We ran LDA on Sr6PtAg (space group Amm2) and found that its atomic volume is 35.3 Å^3/atom.
We ran r2SCAN on thortveitite (scandium disilicate) (space group C2/m) (biaxially strained by -3% in the (100) plane) and found that its static k value is 9.7.
When Mg3Zn2Te5 (space group I-4m2) (uniaxial strain ε = +0.75% along [001]) is calculated with PET-OMAD-S (machine-learned potential), the atomic volume is 31.2 Å^3/atom.
When Lu2AsTe (space group R3m) is calculated with SevenNet-0 (machine-learned potential), the K0 is 69 GPa.
We ran r2SCAN on BeZn2 (space group I4/mmm) (remark: doubtful) and found that its mean Fermi speed is 11.29 10⁵ m/s.
We ran LDA on LaY2O4I (space group P4/mmm) and found that its atomic volume is 17.9 Å^3/atom.
When AgH3N3C3O3Cl (space group R3m) is calculated with PBEsol, the single-crystal elastic constant C33 is 11.08 GPa, the single-crystal elastic constant C44 is 0.94 GPa and the ν (Hill average) is 0.384.
When NaK2Br3 (space group I4/mmm) is calculated with LDA, the hole eff. mass (directional harmonic avg.) is 1.137 m_e, the shear modulus (VRH average) is 11.00 GPa, the aggregate Young's modulus Y (VRH) is 28.56 GPa, the single-crystal elastic constant C11 is 37.66 GPa and the single-crystal elastic constant C12 is 26.63 GPa.
We ran HSE06 on Hf3RuN4 (space group Cmmm) (in the Hf3TiN4 lattice) and found that its calculated energy gap is 0.00 eV.
When LuGaB2O6 (space group R-3) is calculated with PBEsol, the static k value is 12.2.
We ran SG4 on ScSi2TaO8 (space group I-4m2) and found that its atomic volume is 10.4 Å^3/atom.
We ran r2SCAN on Mg2RuH6 (space group Fm-3m) (remark: doubtful) and found that its hole eff. mass (directional harmonic avg.) is 6.905 m_e.
We ran SOGGA11-X on silver tetrachloroaurate (space group C2/c) (biaxially strained by -1% in the (001) plane) and found that its calculated energy gap is 3.78 eV.
When zirconium diselenide (space group P21/m) (in the ZrS2 lattice) is calculated with HSEsol, the calculated direct band gap is 0.929 eV. Experimentally, unstrained ZrSe2 (P-3m1) has a smallest direct gap of 1.61 eV.
We ran HSE06 on Ga3Al2AsSb4 (space group Imm2) (+1.5% uniaxial strain along [010]) and found that its a-axis length is 4.283 Å, its unit-cell parameter b is 4.353 Å, its unit-cell parameter c is 30.07 Å, its density is 4.889 g/cm³, its average distance from each atom to its closest neighbor is 2.614 Å and its shortest bond length from As to its first coordination sphere is 2.523 Å.
When trigonal Se (space group P3121) (+1% uniaxial strain along [0001]) is calculated with rVV10 (remark: without LO-TO splitting), the highest-frequency Γ mode without LO–TO splitting is 190 cm-1. In the lab, unstrained Se (trigonal, P3121) shows a highest zone-centre phonon of 237 cm⁻¹ (A1 Raman).
When SrHfO3 (space group C2/m) is calculated with r²SCAN+D3(BJ), the heat of formation is -3.56 eV atom⁻¹. In experiments on SrHfO3 (monoclinic), the formation enthalpy is -1783.6 kJ/mol, or -3.6972 eV/atom (298 K).
When PtAl7 (space group P-1) is calculated with LDA, the average DOS within approximately ±0.2 eV of the Fermi level is 0.332 states/eV per atom.
We ran HISS on CaCuP (space group P63/mmc) and found that its lowest optical phonon frequency at Γ (imaginary shown as negative) is 103.3 cm-1.
When Sc3Ru2Ni (space group Cmmm) is calculated with PET-OMat-S (machine-learned potential), the lowest optical phonon frequency at Γ (imaginary shown as negative) is 115.7 cm-1.
We ran PBEsol on KRb2Cu3AsP (space group R3m) and found that its hole eff. mass (directional harmonic avg.) is 1.071 m_e, its shear modulus (VRH average) is 8.78 GPa, its aggregate Young's modulus Y (VRH) is 23.64 GPa, its frequency of the highest optical mode at Γ in the computed cell is 362.2 cm-1, its enthalpy of mixing ΔH_mix from the R-3m end members KRb2Cu3P2 and KRb2Cu3As2 is 0.025 meV/atom and its ν (Hill average) is 0.346.
When Ta2SiC (space group P63/mmc) is calculated with HSE06, the atomic volume is 13.6 Å^3/atom.
When AuCd-type MoPt (biaxially strained by -1.6% in the (010) plane) is calculated with PBEsol, the average DOS within approximately ±0.2 eV of the Fermi level is 0.762 states/eV per atom, the mean Fermi speed is 3.546 10⁵ m/s, the strain-induced change in total energy is 15.49 meV/atom and the mean biaxial stress (tension positive) is -10.33 GPa.
When Ga5As2Sb3 (space group Imm2) (on the lattice of Al5As2Sb3) is calculated with r2SCAN, the lowest optical phonon frequency at Γ (imaginary shown as negative) is 53.15 cm-1.
We ran SCAN+rVV10 on Be2Ge2PAs3 (space group C2) and found that its hole eff. mass (directional harmonic avg.) is 0.200 m_e.
We ran LDA on ZrTeS4 (space group P2/m) and found that its calculated direct band gap is 1.028 eV.
We ran TM on Sr6As3ICl2 (space group C2/m) (remark: doubtful) and found that its electron effective mass is 0.43 m_e.
We ran HSE06 on Sn2Ge2SSe3 (space group Pm) (+2% biaxial strain in the (001) plane) and found that its calculated direct band gap is 1.565 eV.
When Sr2SbBr (space group R-3m) is calculated with PBEsol (remark: doubtful), the static k value is 15.0.
When CaLa2TiO6 (space group R-3) is calculated with GW (G₀W₀@PBE), the calculated energy gap is 5.35 eV.
When Cs2Na2SeTe (space group P4mm) is calculated with LDA (remark: without LO-TO splitting), the highest-frequency Γ mode without LO–TO splitting is 187 cm-1.
When barium fluorosilicate (space group Fm-3m) (+4.5% biaxial strain in (001), no Poisson relaxation) is calculated with r2SCAN, the average distance from each atom to its closest neighbor is 1.815 Å, the shortest bond length from Si to its first coordination sphere is 1.701 Å and the largest Si–ligand distance in the first coordination shell is 1.709 Å.